Formula & Space group & Theory & Remark & Cell volume per atom [Å^3/atom] & experiment \\
\hline
Ti3Br2Cl4 & P1, no. 1 & r²SCAN+D3(BJ) & - & 20.3 & - \\
K8Na4P2BiSb & Imm2 & MACE-MPA-0 (machine-learned potential) & - & 34.9 & - \\
ordered In0.25Ga0.5Al0.25P0.5As0.5 & Fmm2, no. 42 & SevenNet-0 (machine-learned potential) & - & 23.4 & - \\
Y2Sc2GeBiTe2 & P2/m, no. 10 & BEEF-vdW & - & 27.8 & - \\
PdPtGe2S8 & C2/m, no. 12 & LDA & doubtful: it relaxed to a cell whose proportions differ from the given one's by over 8% & 17.4 & - \\
Fe2Co5RuGa8 & I4/mmm, no. 139 & r²SCAN & - & 12.2 & - \\
Hf5Zn2Al & Fmmm, no. 69 & r²SCAN+rVV10 & - & 18.8 & - \\
ordered AgAlS0.5Se1.5 & C2, no. 5 & MACE-MPA-0 (machine-learned potential) & - & 24.5 & - \\
TaSe2H & R3m, no. 160 & r²SCAN+D3(BJ) & - & 16.9 & - \\
IrGe & Pnma, no. 62 & PET-OMat-S (machine-learned potential) & - & 16.0 & volume 15.37 Å³/atom (diffraction) \\
ordered Sn0.5Si0.25Ge0.25O2 & I-4m2, no. 119 & HSE06 & - & 10.9 & - \\
MgGe2O5 & C2/c, no. 15 & HSE06 & - & 11.2 & - \\
MgZn3O4 & I4/mmm & PBEsol & - & 9.6 & - \\
Ca2CoWO6 & Fm-3m & r²SCAN & - & 11.8 & Ca2CoWO6 (P21/c): volume 11.67 Å³/atom (diffraction) \\
Zn5CdSnO8 & Immm, no. 71 & SevenNet-l3i5 (machine-learned potential) & - & 11.7 & - \\
TaAgPdCu & P4/nmm, no. 129 & r²SCAN & - & 15.2 & - \\
KScTe2 & Cmcm, no. 63 & PBEsol & - & 31.4 & - \\
Ca3Y3As2PS3 & Cm, no. 8 & HISS & - & 23.9 & - \\
Y7Ni2TeSe & Imm2, no. 44 & r²SCAN & - & 25.6 & - \\
ordered Cd0.2Hg0.8Te & Imm2, no. 44 & Stillinger-Weber (force field) & - & 33.8 & - \\
RbNa2As & Pmmn, no. 59 & HSE06 & - & 31.8 & - \\
TaNi4Ga & C2/m, no. 12 & PBEsol & - & 12.0 & - \\
BeHg3Te2S2 & Amm2, no. 38 & mBEEF & - & 27.0 & - \\
Cs3Bi3S3Te2Se & Cm, no. 8 & MACE-MPA-0 (machine-learned potential) & - & 35.6 & - \\